Simulation summary

Q: What does HSE06 give for IrLuOSe$_2$ [P-3m1]?
A: The calculated band gap is 1.54 eV.

Task: estimate the HSE06 result for In$_2$AuCuTe$_4$ [P-42m].
Answer: calculated band gap 1.27 eV

In the lab, ZnLiAs (F-43m) shows a band gap of 1.51 eV (300 K, optical absorption edge).
Q: What does DD-r²SCANH with spin-orbit coupling give for Nowotny–Juza ZnLiAs?
A: The calculated band gap is 1.53 eV.

Task: estimate the HSE06 result for BeMgTe$_2$ [I-42d].
Answer: calculated band gap 2.86 eV

Task: estimate the HSE06 result for InK$_3$Br$_4$ [I4/mmm].
Answer: calculated band gap 2.98 eV

Q: What does r2SCAN give for InLu$_3$O$_6$ [R-3]?
A: The calculated band gap is 3.80 eV.

Q: What does r2SCAN give for Mn$_4$NaAsS$_3$ [Pmm2]?
A: The calculated band gap is 1.27 eV.

Task: estimate the r2SCAN result for NaBe2(BO3)F2 [P21].
Answer: calculated band gap 6.90 eV

Q: What does HSE06 give for LiPbIrF6 [I-4]?
A: The calculated band gap is 3.96 eV.

Task: estimate the r²SCAN+D4 result for LiAsTeS [P2$_1$/m].
Answer: calculated band gap 0.31 eV

As measured, CrFeO3 (alloy, R-3c) has a band gap of 1.67 eV (diffuse reflectance at room temperature).
Q: What does r2SCAN give for CrFeO$_3$ [R3c]?
A: The calculated band gap is 1.38 eV.

Q: What does r²SCAN+rVV10 give for MoWRbBr$_7$ [P1]?
A: The calculated band gap is 1.64 eV.

Task: estimate the HSE06 result for Ni$_3$Rb$_2$Se$_4$ [Fddd].
Answer: calculated band gap 1.82 eV

Experiment gives TaSbO4 (Pna21) a band gap of 3.7 eV (powder, diffuse reflectance).
Task: estimate the DD-r²SCANH with spin-orbit coupling result for TaSbO4 [Pna21].
Answer: calculated band gap 4.67 eV

Q: What does HSE06 give for CeCs$_2$Cl$_6$ [P-3m1]?
A: The calculated band gap is 3.21 eV.

Q: What does HSEsol give for HgLi$_2$Br$_4$ [I-4]?
A: The calculated band gap is 3.66 eV.